Calculated properties

At the HSE06@PBE level, InGaN2 (P3m1) shows a theoretical band gap E$_{g}$ of 1.1 eV. As measured, In0.5Ga0.5N (alloy, wurtzite, P63mc) has a band gap of 1.75 eV (film, 295 K, optical absorption).
At the DFT (r2SCAN) level, Co1 Ru1 Si4 (P4/mmm) (at p = 16 GPa) shows a theoretical band gap E$_{g}$ of 0.0 eV.
At the DFT (PBEsol) level, arsenopyrite FeAsS shows a theoretical band gap E$_{g}$ of 0.8 eV. In experiments on FeAsS (P21/c), the band gap is 0.78 eV.
At the rev-vdW-DF2 level, Al2 Ru1 (Fddd) (remark: doubtful: the gap is so narrow that the bands may be crossed or inverted) shows a theoretical band gap E$_{g}$ of 0.1 eV. In experiments on it, the band gap is 0.3 eV (polycrystal, 95% dense, Arrhenius fit of resistivity above 500 K).
According to hybrid DFT (HSE06), a nanosheet of Bi1 S6 Sb3 (+0.8% in-plane biaxial strain) has a theoretical band gap E$_{g}$ of 1.2 eV.
At the DFT (PBE) level, K1 Mn1 P1 (P4/nmm) (at p = 8 GPa) (remark: not the ground state) shows a theoretical band gap E$_{g}$ of 0.0 eV.
According to DFT (PBEsol), As2 Ga4 In1 P3 (Cm) has a theoretical band gap E$_{g}$ of 0.9 eV.
According to RPBE, Ge3 Si4 Sn1 (Pm) (remark: doubtful: the gap is so narrow that the bands may be crossed or inverted) has a theoretical band gap E$_{g}$ of 0.1 eV.
According to DFT-LDA, W3MoO12 (Pmm2) (+1.5% biaxial strain in the (100) plane, other dimensions held) (remark: doubtful: the gap is so narrow that the bands may be crossed or inverted) has a theoretical band gap E$_{g}$ of 0.1 eV.
According to DFT (PBE), In1 N2 Sc1 (P3m1) (P3m1-type order, 50% pairs of dissimilar atoms) has a theoretical band gap E$_{g}$ of 1.6 eV.
According to r2SCAN+D4, Ag1 In1 Te2 (P$\bar{4}$m2) has a theoretical band gap E$_{g}$ of 0.3 eV. Experimentally, Ag1 In1 Te2 (I-42d) has a band gap of 0.99 eV (300 K, indirect, absorption).
At the DFT-LDA level, Ag1 In2 K1 Se4 (I$\bar{4}$) shows a theoretical band gap E$_{g}$ of 0.4 eV.
At the DFT (r2SCAN) level, C1 N2 V3 (R32) shows a theoretical band gap E$_{g}$ of 0.0 eV.
According to DFT (r2SCAN), NbRh (Pmma) (+4.5% shear strain between [010] and [100]) has a theoretical band gap E$_{g}$ of 0.0 eV. As measured, unstrained NbRh (B19, Pmma) has a band gap of 0 eV (a metal, no gap).
At the HSE06@PBE level, Na2In2GeS6 (Cc) (+1.6% uniaxial strain along [001], other dimensions held) shows a theoretical band gap E$_{g}$ of 3.4 eV. When unstrained Na2In2GeS6 (Cc) is measured, the band gap is 3.17 eV (powder, 298 K, UV-vis diffuse reflectance).
According to DFT (PBE), anti-K2NiF4-type Sr$_{4}$P$_{2}$O (+4.5% biaxial strain parallel to (001), zero out-of-plane strain) has a theoretical band gap E$_{g}$ of 1.1 eV.
According to DFT (r2SCAN), B2 Co1 Fe1 (P2$_{1}$/m) (+4.5% [001] uniaxial strain) has a theoretical band gap E$_{g}$ of 0.0 eV.
At the SCAN level, Au2 Br1 Cl1 (I4$_{1}$md) (-3.6% equibiaxial strain in (001)) shows a theoretical band gap E$_{g}$ of 2.3 eV.
According to hybrid DFT (HSE06), Ca2Mg4PBi3 (P3m1) has a theoretical band gap E$_{g}$ of 1.1 eV.
According to DFT (PBEsol), Ba1 Ca1 O6 Ru2 (P4/mmm) has a theoretical band gap E$_{g}$ of 0.0 eV.
According to GW (G0W0@PBE), zinc-blende AlAs (F$\bar{4}$3m) (-1.5% equibiaxial strain in (001)) has a theoretical band gap E$_{g}$ of 1.9 eV. In the lab, unstrained AlAs (F-43m) shows a band gap of 2.17 eV (298 K).
At the DFT (r2SCAN) level, cubic CsSnBr$_{3}$ (Pm$\bar{3}$m) shows a theoretical band gap E$_{g}$ of 0.7 eV.
According to BLYP, Ni1 O1 S1 Sr1 (Pmmm) has a theoretical band gap E$_{g}$ of 0.0 eV.
At the DFT (PBEsol) level, Hf1 Ni2 V1 (P4/mmm) shows a theoretical band gap E$_{g}$ of 0.0 eV.
According to DFT (PBEsol), perovskite-type RbNbO$_{3}$ (Amm2) (+2.4% uniaxial deformation along [001], cell otherwise fixed) has a theoretical band gap E$_{g}$ of 2.3 eV.
According to DFT (PBEsol), MoPtNi (Imm2) (+1% uniaxial strain along [001]) has a theoretical band gap E$_{g}$ of 0.0 eV.
At the DFT (PBE) level, S8 Ta1 W1 (P422) shows a theoretical band gap E$_{g}$ of 0.0 eV.
At the PW91 level, Mg2GeZn2O5 (R3m) shows a theoretical band gap E$_{g}$ of 0.8 eV.
According to PBE+rVV10L, Cl5 K3 Rb2 (C2/m) (+2% equibiaxial strain in (001)) has a theoretical band gap E$_{g}$ of 4.9 eV.
According to optB88-vdW, double perovskite Cs$_{2}$CuBiCl$_{6}$ (at p = 4 GPa) has a theoretical band gap E$_{g}$ of 1.0 eV.
According to PBE+D3, Sb2 Se2 Te1 (R3m) has a theoretical band gap E$_{g}$ of 0.3 eV.
According to DFT (PBE), HfVN2 (Imm2) (on the lattice of NbVN2) has a theoretical band gap E$_{g}$ of 0.0 eV.